Simulation summary

We ran r²SCAN+rVV10 on V2CrS4Se2 [P3m1] (+0.75% biaxial strain in the (0001) plane) and found that its density of electronic states g(E) within roughly 0.2 eV on either side of the Fermi level is 0.337 states/eV per atom, its spin polarization near the Fermi level is 19.45 % and its maximum spin magnetic moment on a single atom is 2.364 Bohr magnetons.
We ran r²SCAN on RbYbO2 [R-3m] (remark: doubtful) and found that its mh* (harmonic average over directions) is 0.988 m_e.
We ran SevenNet-0 (machine-learned potential) on TiVSi [No. 129] and found that its lowest optical-branch frequency at the BZ center (negative for an imaginary mode) is 154.0 cm-1.
When VRuCoGa [No. 99] is calculated with mBEEF, the magnetic moment per atom is 0.30 μB/atom. When VRuCoGa (alloy, Pm-3m) is measured, the saturation moment per atom is 0.21 μB (5 K, VSM magnetisation isotherm up to 40 kOe).
We ran GGA-PBEsol on NiCuCl6 [No. 148] and found that its V/N is 19.1 Å³ per atom.
When Sb3Ga3N5As [No. 156] is calculated with MS2, the density of electronic states g(E) within roughly 0.4 eV on either side of the Fermi level is 0.213 states/eV per atom.
When LaHBrI [No. 164] is calculated with r²SCAN+D3(BJ), the mh* (harmonic average over directions) is 1.851 m_e, the G_VRH is 14.77 GPa, the VRH Young's modulus is 36.58 GPa, the elastic stiffness constant C11 is 76.94 GPa and the elastic stiffness constant C12 is 17.84 GPa.
When Ge5C [No. 69] is calculated with r²SCAN, the V/N is 20.3 Å³ per atom.
When KCu4S3 [No. 123] (biaxial ε∥ = +1%, (001) plane) is calculated with HSE03 (remark: doubtful: the k-mesh, or the interpolation on it, may be too coarse), the density of electronic states g(E) within roughly 0.2 eV on either side of the Fermi level is 0.400 states/eV per atom.
When Sn2PtS3Se3 [P3m1] is calculated with rev-vdW-DF2 (remark: doubtful: the gap is so narrow that the bands may be crossed or inverted), the calculated lowest direct bandgap is 0.994 eV.
When monoclinic benzene (C6H6) [P21/c] (+3% biaxial strain in the (001) plane) is calculated with HSE06+D3, the cell parameter a is 5.805 Å, the b is 5.729 Å, the cell parameter along the c axis is 7.652 Å, the volumetric mass density is 1.102 g/cm3, the average nearest-neighbor distance ⟨dNN⟩ is 1.083 Å and the shortest C–neighbor distance in the first coordination shell is 1.083 Å.
When Fe2Pt3Ni2 [No. 12] is calculated with GGA-PBEsol, the ΔHf is -0.11 eV per atom.